- trigonal Ge$_2$SbGaTe$_5$ (P3m1), ε$_{biax}$ = -0.8% in the (0001) plane: rev-vdW-DF2 lattice parameter a 4.161 Å, unit-cell parameter c 16.92 Å, mass per unit volume 6.380 g/cc, mean distance to the closest neighbouring atom 2.920 Å, minimum distance from Ge to its nearest neighbors 2.924 Å, maximum first-shell bond length around germanium 3.000 Å
- monoclinic ordered Hf$_{0.8}$Zr$_{0.2}$O$_2$ (C2/m), external pressure of 2.5 GPa: DFT (PBEsol) lattice parameter a 11.76 Å, lattice parameter b 3.546 Å, unit-cell parameter c 8.685 Å, mass per unit volume 10.17 g/cc, mean distance to the closest neighbouring atom 2.163 Å, minimum distance from Hf to its nearest neighbors 2.158 Å
- tetragonal Fe$_5$Pt$_3$Ni$_2$ (P4/mmm): DFT (PBEsol) lattice parameter a 2.631 Å, unit-cell parameter c 17.95 Å, mass per unit volume 13.12 g/cc, mean distance to the closest neighbouring atom 2.557 Å, minimum distance from Ni to its nearest neighbors 2.479 Å, maximum first-shell bond length around nickel 2.631 Å
- Al2NP (P3m1), -2% biaxial strain in the (0001) plane: DFT (PBEsol) lattice parameter a 3.390 Å, unit-cell parameter c 5.838 Å, mass per unit volume 2.827 g/cc, mean distance to the closest neighbouring atom 2.014 Å, minimum distance from P to its nearest neighbors 2.237 Å, maximum first-shell bond length around phosphorus 2.360 Å
- cubic SrZrO3 (Pm-3m): DFT (PBE) lattice parameter a 4.175 Å, mass per unit volume 5.176 g/cc, mean distance to the closest neighbouring atom 2.260 Å; vs observed: a = 4.154 Å (cubic perovskite, high-temperature phase, stable above 1360 K), density = 5.48 g/cm³ (cubic, theoretical (X-ray) density)
- rhombohedral CdTiPAs (R3m): DFT (PBEsol) lattice parameter a 4.197 Å, unit-cell parameter c 18.94 Å, mass per unit volume 4.591 g/cc, mean distance to the closest neighbouring atom 2.389 Å, minimum distance from As to its nearest neighbors 2.510 Å, maximum first-shell bond length around arsenic 2.714 Å
- trigonal S (P3$_2$21): DFT (PBEsol) (remark: doubtful) lattice parameter a 4.436 Å
- cubic Fe (Fm$\bar{3}$m): DFT (PBEsol) (remark: doubtful) lattice parameter a 3.402 Å, mass per unit volume 9.419 g/cc, mean distance to the closest neighbouring atom 2.406 Å, minimum distance from Fe to its nearest neighbors 2.406 Å, maximum first-shell bond length around iron 2.406 Å; vs observed: Fe (Fm-3m): a = 3.577 Å (nanostructure); Fe (Im-3m): density = 7.86 g/cm³ (pure)
- hexagonal SrEuP$_2$ (P$\bar{6}$2m): PBE+U lattice parameter a 8.017 Å, unit-cell parameter c 6.040 Å
- cubic VN (Fm$\bar{3}$m): DFT (PBEsol) lattice parameter a 4.073 Å, mass per unit volume 6.386 g/cc, mean distance to the closest neighbouring atom 2.036 Å, d$_{min}$(V–any atom) 2.036 Å; vs observed: a = 4.135 Å (NaCl type, powder, 302 K, X-ray diffraction), density = 6.11 g/cm³ (cubic)
- marcasite-type RuAs$_2$, ε$_{biax}$ = +1.6% in the (001) plane: DFT (PBEsol) lattice parameter a 5.519 Å, lattice parameter b 6.270 Å, unit-cell parameter c 2.942 Å, mass per unit volume 8.185 g/cc, mean distance to the closest neighbouring atom 2.471 Å, minimum distance from As to its nearest neighbors 2.471 Å; vs observed: RuAs2 (Pnnm): a = 5.428, b = 6.183, c = 2.969 Å (diffraction, on the paper's own axes); unstrained RuAs2 (marcasite, Pnnm): density = 8.25 g/cm³ (from X-ray cell)
- monoclinic InGa$_3$Al$_4$N$_8$ (Cm), uniaxial [001] strain of +0.5%: DFT (r2SCAN) lattice parameter a 21.37 Å, lattice parameter b 3.179 Å, unit-cell parameter c 5.569 Å, mass per unit volume 4.947 g/cc, mean distance to the closest neighbouring atom 1.914 Å, minimum distance from N to its nearest neighbors 1.830 Å
- orthorhombic NbPS (Immm), uniaxial [100] strain of +0.5%: DFT (PBEsol) lattice parameter a 3.413 Å, lattice parameter b 4.682 Å, unit-cell parameter c 11.87 Å, mass per unit volume 5.462 g/cc, mean distance to the closest neighbouring atom 2.448 Å, minimum distance from P to its nearest neighbors 2.224 Å; vs observed: NbPS (Immm): a = 3.438, b = 4.725, c = 11.88 Å (diffraction, on the paper's own axes); unstrained NbPS (Immm): density = 5.29 g/cm³ (powder)
- rutile VO$_2$ (P4$_2$/mnm), (001)-layered antiferromagnetic order: DFT (PBE) lattice parameter a 4.617 Å, unit-cell parameter c 2.782 Å, mass per unit volume 4.644 g/cc, mean distance to the closest neighbouring atom 1.915 Å; vs observed: VO2 (rutile, P42/mnm): a = 4.53, c = 2.869 Å (high-temperature tetragonal phase); VO2 (tetragonal, P42/mnm): density = 4.65 g/cm³ (theoretical density)
- tetragonal Cu$_2$S (P4$_3$2$_1$2): DFT (r2SCAN) lattice parameter a 4.060 Å, unit-cell parameter c 10.60 Å, mass per unit volume 6.053 g/cc, mean distance to the closest neighbouring atom 2.273 Å; vs observed: a = 3.996, c = 11.287 Å (diffraction), density = 5.93 g/cm³ (tetragonal, quenched high-pressure form, specific gravity)
- monoclinic HfVO$_4$ (Pc), ε$_{biax}$ = -1% in the (001) plane: DFT (r2SCAN) lattice parameter a 4.816 Å, lattice parameter b 4.862 Å, unit-cell parameter c 5.360 Å, mass per unit volume 7.804 g/cc, mean distance to the closest neighbouring atom 1.887 Å, minimum distance from O to its nearest neighbors 1.802 Å